Simulation summary

1. hafnium silicon telluride (No. 129): DFT-PBEsol square-wire resistivity ρ (w = 8 nm, T = 300 K) 41.9 μΩ cm
2. silica (No. 155): DFT-r2SCAN cell volume per atom 15.9 Å^3/atom [measured: SiO2 (P3221): volume 13.03 Å³/atom (diffraction)]